Calculated properties

## cubic AlN (F-43m, No. 216), uniaxially strained by +1.6% along [111]
DFT (PBEsol) results
strain energy per atom: 3.393 meV atom⁻¹
stress along the uniaxial loading direction (positive for tension): 6.604 GPa

## rhombohedral C5 Nb1 Ta2 Ti2 (R3m, No. 160)
DFT (PBEsol) results
mean atomic volume: 10.6 A^3/atom

## HgZnTe2 (P-4m2)
DFT (PBE) results
elastic stiffness constant C$_{33}$: 53.77 GPa
elastic stiffness constant C$_{44}$: 23.16 GPa
Hill-averaged Poisson ratio: 0.314
speed of sound (longitudinal, polycrystalline): 3.082 km s⁻¹
isotropic aggregate V$_{S}$: 1.606 km s⁻¹
Debye temperature Θ$_{D}$ from the average sound velocity: 166.2 K

## ilmenite-type MnSnO$_{3}$ (R-3, No. 148)
DFT (PBEsol) results
lattice parameter a: 5.360 Å
unit-cell parameter c: 14.40 Å
theoretical density: 6.163 g/cm^3
⟨d$_{NN}$⟩: 2.064 Å
measured: a = 5.359, c = 14.505 Å (diffraction)

## monoclinic Nb1 O8 Ti3 (C2/m, No. 12), under biaxial strain of -0.75% in the (001) plane
PET-OMat-S (machine-learned potential) results
mean atomic volume: 11.1 A^3/atom

## Na2YAuCl6 (Fm-3m)
DFT (PBE) results
calculated minimum direct band gap: 2.336 eV

## tetragonal Hf1 O8 Ti1 Zr2 (I-42m, No. 121), uniaxially strained by +1.6% along [001]
r2SCAN meta-GGA results
calculated VBM–CBM gap: 3.85 eV

## monoclinic Ge1 N4 Si1 Zn2 (P2$_{1}$, No. 4), under biaxial strain of -1.5% in the (001) plane
DFT (PBEsol) results
calculated VBM–CBM gap: 2.80 eV

## A15 Ta3Ge (Pm-3n)
DFT (PBEsol) results
mean atomic volume: 16.8 A^3/atom

## trigonal Al8 S2 Se3 Te3 (P3m1, No. 156)
DFT-LDA results
hole effective mass (harmonic mean over directions): 0.318 m_e

## orthorhombic Ag2 F12 Hf1 Mo1 (Cmmm, No. 65)
rev-vdW-DF2 results
remark: doubtful
lowest zone-center optical phonon frequency (negative if imaginary): -43.01 1/cm

## cubic Fe3 N1 Ti1 (Pm-3m, No. 221)
DFT-LDA results
total magnetic moment per atom: 0.00 μ_B/atom

## trigonal N6 Nb3 Ta1 V2 (P3m1, No. 156), under biaxial strain of +1.5% in the (0001) plane
SCAN results
density of states within about 0.4 eV of the Fermi energy: 0.163 states/eV per atom

## LiAlO2 (R-3m)
DFT-LDA results
remark: without LO-TO splitting
highest optical phonon frequency at Γ: 876 1/cm

## orthorhombic Fe2 Mn1 Ni9 (Cmmm, No. 65), under biaxial strain of -1% in the (001) plane
DFT (PBEsol) results
density of states within about 0.4 eV of the Fermi energy: 0.839 states/eV per atom
spin polarisation in the vicinity of the Fermi level: -32.83 %
highest spin moment of any atom: 3.204 μ_B
strain energy per atom: 1.822 meV atom⁻¹
average in-plane normal stress (+ tensile, − compressive): -2.903 GPa

## Nb1 Se2, two-dimensional structure, +2.4% equibiaxial in-plane strain
PET-MAD-S 1.6 (machine-learned potential) results
remark: without LO-TO splitting
highest optical phonon frequency at Γ: 269 1/cm

## tetragonal Cl1 Hg2 I1 (I4mm, No. 107), uniaxially strained by +1% along [110]
rev-vdW-DF2 results
remark: without LO-TO splitting
highest optical phonon frequency at Γ: 231 1/cm

## orthorhombic H2 Ti1 Zr1 (Pmmm, No. 47), under biaxial strain of +2% in the (010) plane
PET-OMAD-S (machine-learned potential) results
mean atomic volume: 11.5 A^3/atom

## trigonal Cd1 Mg3 S3 Se1 (P3m1, No. 156)
DFT-LDA results
remark: doubtful: it includes the strain energy of another functional's geometry
formation energy per atom: -1.24 eV/atom

## tetragonal Nb2 O9 Pb1 Sb2 (I4/mmm, No. 139)
DFT-LDA results
CBM effective mass: 0.45 m_e

## Ga1 Se1, two-dimensional structure, in the unit cell of GaTe
HSE03 results
electron affinity: 5.14 eV

## 1T-TiTe$_{2}$ (P-3m1, No. 164), under biaxial strain of +3% in the (0001) plane
DFT-LDA results
remark: without LO-TO splitting
highest optical phonon frequency at Γ: 269 1/cm

## orthorhombic Al5 Rh1 (Amm2, No. 38), uniaxial strain ∥ [010]: +3%, transverse dimensions constant
DFT (PBEsol) results
⟨d$_{NN}$⟩: 2.669 Å
shortest Al–X distance (X in the first shell): 2.612 Å
first-shell Al bond distance (max.): 3.052 Å

## wurtzite MgTe, under biaxial strain of -4.5% in the (0001) plane
GW (G0W0@PBE) results
calculated VBM–CBM gap: 3.54 eV
measured: unstrained MgTe (β, wurtzite, P63mc): band gap 3.49 eV (direct)

## monoclinic Hf1 N6 Ti2 V3 (C2/m, No. 12), uniaxially strained by +1% along [001]
DFT (PBEsol) results
density of states within about 0.4 eV of the Fermi energy: 0.552 states/eV per atom
strain energy per atom: 1.422 meV atom⁻¹
stress along the uniaxial loading direction (positive for tension): 5.001 GPa

## CuPt-ordered Ga$_{2}$PAs, uniaxially strained by +1.5% along [0001]
HSE06@PBE results
calculated VBM–CBM gap: 1.35 eV
measured: unstrained GaP0.5As0.5 (alloy, F-43m): band gap 2.05 eV

## tetragonal Cd1 Hg1 S2 (P-4m2, No. 115), uniaxially strained by -1% along [110]
PBE0@PBE results
calculated VBM–CBM gap: 1.85 eV

## tetragonal K1 Mg1 N2 Y1 (P-4m2, No. 115), at 3 GPa
TPSS results
remark: doubtful
hole effective mass (harmonic mean over directions): 2.563 m_e

## trigonal Mo1 S4 Ti1 (P-3m1, No. 164)
GFN1-xTB (tight binding) results
remark: doubtful: it relaxed to a cell whose proportions differ from the given one's by over 8%
mean atomic volume: 17.6 A^3/atom

## tetragonal Fe2 S1 Se1 (P4/nmm, No. 129), under biaxial strain of -3% in the (001) plane
rev-vdW-DF2 results
remark: doubtful
mean atomic volume: 16.4 A^3/atom

## Ag3SbO3 (R3c)
MACE-MPA-0 (machine-learned potential) results
formation energy per atom: -0.63 eV/atom

## Th3Ge2 (P4/mbm)
PET-OMat-S (machine-learned potential) results
remark: without LO-TO splitting
highest optical phonon frequency at Γ: 172 1/cm